DFT results

SbIn (#12) | revPBE | near-Fermi-level density of states (DOS, window half-width ≈ 0.2 eV) 0.571 states/eV per atom | mean magnitude of the group velocity on the Fermi surface 10.43 10⁵ m/s
lead tin phosphide PbSnP2 (#187) | PET-MAD-S 1.6 (machine-learned potential) | second-order elastic constant C11 54.37 GPa | second-order elastic constant C12 74.13 GPa | second-order elastic constant C13 17.20 GPa | second-order elastic constant C33 118.8 GPa | second-order elastic constant C44 29.68 GPa
RuCo intermetallic (#65) | DFT (LDA) | net spin moment 0.87 μB per atom
clausthalite (PbSe) | DFT-PBEsol | Poisson's ratio (Voigt–Reuss–Hill average) 0.263 | polycrystalline P-wave velocity 3.361 km/s | isotropic aggregate V_S 1.907 km/s | Debye temperature derived from elastic moduli 206.8 K [experiment: Poisson's ratio = 0.291 (isotropic average of measured elastic constants), longitudinal speed of sound = 3220 m/s (NaCl type), transverse speed of sound = 1760 m/s (NaCl type), Debye temperature = 141 K (rock-salt)]
B6N5As (#38) | PBE+D3(BJ) | theoretical E_g 0.00 eV
Ba2Si3C (#155) | DFT-PBE | formation energy per atom 0.01 eV atom⁻¹
cubic BaTiO3, [110] axis strained uniaxially by -0.5% | DFT-r2SCAN (remark: doubtful) | hole effective mass (harmonic mean over directions) 1.188 m_e
cubic BaZrO3 (#221), [110] axis strained uniaxially by -2.4% | PW91 | volume per atom 14.9 Å³ per atom [experiment: unstrained BaZrO3 (Pm-3m): volume = 14.73 Å³/atom (diffraction)]
2H-WSSe, -1% biaxial strain parallel to (0001) | GFN1-xTB (tight binding) (remark: doubtful: it relaxed to a cell whose proportions differ from the given one's by over 8%) | lowest Γ-point phonon frequency excluding acoustic modes (imaginary reported as negative) 24.40 1/cm
VMo2S6, sheet | revPBE | net spin moment 0.03 μB per atom
cerium titanium gallium antimonide CeTi2Ga2Sb (#99), under 0.5 GPa | DFT-PBE | unit-cell edge length a 4.081 Å | unit-cell parameter c 7.732 Å | crystallographic density D_x 6.409 g/cc | average nearest-neighbor distance ⟨d_NN⟩ 2.783 Å | distance from antimony to the closest atom in its first coordination shell 2.923 Å | longest center-to-vertex distance in the Sb coordination polyhedron 3.099 Å
Ca2AsVO6 (I4/m) | PET-OMat-S (machine-learned potential) | lowest Γ-point phonon frequency excluding acoustic modes (imaginary reported as negative) -121.0 1/cm